First-principles data

Crystal & Space group & Functional & Formation energy from the elements [eV/atom] & experiment \\
\hline
SrCaSi4 & P-3m1 & r2SCAN meta-GGA & -0.4 & - \\
Zr2Ni & I4/mcm & GGA-PBEsol & -0.3 & formation enthalpy -93.61 kJ/mol (298 K, direct synthesis calorimetry) \\
Ca3FeRhO6 & R-3c & r2SCAN meta-GGA & -2.4 & - \\
Ti3CrAl2 & Cmmm & r2SCAN meta-GGA & -0.3 & - \\